potassium cobalt fluoride (P4/mmm), at 1.5 gigapascals / DFT-r2SCAN / volume 12.9 Å³/atom; vs experiment: KCoF3 (Pm-3m) at ambient pressure: volume = 13.49 Å³/atom (diffraction)